DFT results

| crystal | symmetry | method | remark | result | measured |
|---|---|---|---|---|---|
| VCl3·6H2O | #14 | HSE06 | - | computed band-gap energy 3.42 eV | - |
| Sr6Co5O15 | C2 | r2SCAN+U | - | single-crystal elastic constant C46 2.7 GPa | - |
| BaCuInS3 | Cmcm | r²SCAN | - | Pugh's ductility index (B/G) 2.23; longitudinal sound velocity 4.25 km s⁻¹; transverse speed of sound 2.25 km s⁻¹; average elastic wave velocity v_m 2.51 km s⁻¹; Debye temperature (Θ_D) 266 K; minimum lattice thermal conductivity κ_min 0.62 W m-1 K-1 | - |
| MoAlB MAB phase | - | r²SCAN | metallic, and in good metals electrons carry most of the heat | electronic heat conductivity λ_e at 300 K by the Wiedemann–Franz–Lorenz law 34 W m-1 K-1; Pugh's ductility index (B/G) 1.46; longitudinal sound velocity 8.20 km s⁻¹; transverse speed of sound 4.91 km s⁻¹; average elastic wave velocity v_m 5.43 km s⁻¹; Debye temperature (Θ_D) 716 K; minimum lattice thermal conductivity κ_min 2.0 W m-1 K-1 | mean speed of sound = 5.364 km/s (layered orthorhombic MoAlB, ceramic, 300 K, resonant ultrasound spectroscopy), Debye temperature = 676 K (from the low-temperature heat capacity, on a polycrystal) |